When löllingite (FeAs₂) (at the lattice parameters of RuAs₂) is calculated with GW (G₀W₀@PBE) (remark: doubtful: the step to a band edge, which was taken from another method's bands, may not hold here), the calculated smallest direct gap is 0.427 eV.

When CdTe (wurtzite, P63mc) is measured, the band gap is 1.53 eV (nanostructure, micro-photoluminescence). When hexagonal CdTe is calculated with HSE03, the calculated smallest direct gap is 1.399 eV.